First-principles data

BeSiO2(SO4) [P212121] by r2SCAN => atomic volume 12.7 Å3/atom
FeCr(BO3)2 [R-3] by Slack's formula on r²SCAN's elastic constants => κ_lat at 300 K from Slack's equation 23.0 W/m·K
KMoF5 [P4/mmm] by PBE => atomic volume 18.8 Å3/atom
SrBe2N2 [I4/mcm] by PBE => mass density 3.69 g cm⁻³, signed distance to the hull of all other phases (positive above) -112 meV atom⁻¹, atomisation energy per atom 4.97 eV/atom
KBaCo2O4 [I-4] by r²SCAN+U => max. atomic moment 2.79 μ_B, saturation magnetization 0.10 T, energy by which FM order is favored over the best competing order -117.1 meV per magnetic atom
He2MnMoF6 [Fm-3m] by r2SCAN => signed distance to the hull of all other phases (positive above) 11 meV atom⁻¹
Li2AgF6 [P42/mnm], compare: mixture by LDA against the same mixture => ΔE_LDA vs. competing-phase mixture 2 meV atom⁻¹
Mn2Fe4BP2 [Amm2] by PBE => mass density 6.99 g cm⁻³, signed distance to the hull of all other phases (positive above) 30 meV atom⁻¹, atomisation energy per atom 4.96 eV/atom, electronic DOS g(EF) 0.45 per eV per atom
Chevrel phase LiMo6Se8 [R-3] by r2SCAN => atomic volume 20.9 Å3/atom
Ni3Bi [I4/mmm] by r2SCAN => mass density 9.77 g cm⁻³, signed distance to the hull of all other phases (positive above) 67 meV atom⁻¹, atomisation energy per atom 3.99 eV/atom, electronic DOS g(EF) 0.91 per eV per atom
CeYSc2O6 [Pmn21] by PBEsol => f-electron excitation energy to the unoccupied bands in the Hubbard-I approximation 3.6 eV
K5Ag2Se2Cl3 [R-3m] by rev-vdW-DF2 => net magnetization 0.00 μB per atom
IrSeI [F-43m] by r²SCAN+D4 => formation enthalpy -0.26 eV/atom
Al(OH)3 [R3c] by r²SCAN+rVV10 => atomic volume 6.8 Å3/atom [observed: Al(OH)3 (P21/c): volume 7.64 Å³/atom (diffraction)]
EuInBS4 [P-42c] by r²SCAN+rVV10 (remark: the magnetic order is undecided) => max. atomic moment 6.82 μ_B, saturation magnetization 0.00 T, energy by which FM order is favored over the best competing order 0.0 meV per magnetic atom
Na3AgO2 [Ibam] by HSE06 => calculated electronic band gap 2.28 eV